First-principles data

We ran HISS on a (1 1 0)-oriented surface of monoclinic ZrO2 (7.3 Å thin film) and found that its calculated Eg (direct) is 6.187 eV. As measured, bulk ZrO2 (monoclinic, P21/c) has a smallest direct gap of 5.3 eV (electron energy loss spectroscopy). We ran HSE06 on the (010) surface of Ga3NP2 (Imm2) (16.4 Å film) and found that its calculated Eg (direct) is 1.139 eV. When a two-dimensional (2D) nanosheet of TaInOBr4 (C2) (4 layers thick) is calculated with HSEsol+SOC, the calculated Eg (direct) is 1.814 eV and the reciprocal of the direction-averaged inverse hole effective mass is 0.398 m_0. We ran HSE06 on ZnCd2PbSe4 (Cm) and found that its calculated Eg (direct) is 1.940 eV. We ran LDA on a (11-20)-oriented surface of GaHgSbTe (R3m) (8.9 Å thin film) and found that its calculated Eg (direct) is 0.781 eV. When the (11-20) surface of Rb2NaIrCl6 (P-3m1) (10.5 Å film) is calculated with HSE06, the calculated Eg (direct) is 3.314 eV. We ran optB88-vdW on a (0 0 1)-oriented surface of Ag2SrGeS4 (I222) (11.4 Å thin film) and found that its calculated Eg (direct) is 0.995 eV. We ran PBEsol on the (010) surface of InAlBSb3 (Cm) (8.3 Å film) and found that its calculated Eg (direct) is 0.252 eV. When a (11-20)-oriented surface of BiCdKCl6 (P312) (6.9 Å thin film) is calculated with HSE12s, the calculated Eg (direct) is 4.880 eV. When a (11-20)-oriented surface of AcNaTe2 (R-3m) (7.1 Å thin film) is calculated with HSE06, the calculated Eg (direct) is 1.800 eV. We ran r2SCAN-L on CdBeSe2 (Pmc21) and found that its calculated Eg (direct) is 1.877 eV. When a (0 0 1)-oriented surface of Au2TlRbI4 (I222) (8.7 Å thin film) is calculated with SCAN+rVV10 (remark: doubtful: the result may owe much to the strain of another method's geometry), the calculated Eg (direct) is 3.057 eV. When the (100) surface of K2PtSb2 (Cmcm) (13.8 Å film) is calculated with mBEEF (remark: doubtful: the cells may differ in a second way, such as a distortion that only some of them made, so their differences needn't come from the stated change), the calculated Eg (direct) is 0.540 eV. When CoSBr (C2/m) is calculated with r2SCAN, the calculated Eg (direct) is 0.940 eV. We ran HSE06 on a (0 1 0)-oriented surface of marcasite-type OsTe2 (16.0 Å thin film) and found that its calculated Eg (direct) is 0.591 eV. When the (010) surface of HgZn2O3 (Fdd2) (15.3 Å film) is calculated with BEEF-vdW, the calculated Eg (direct) is 0.387 eV.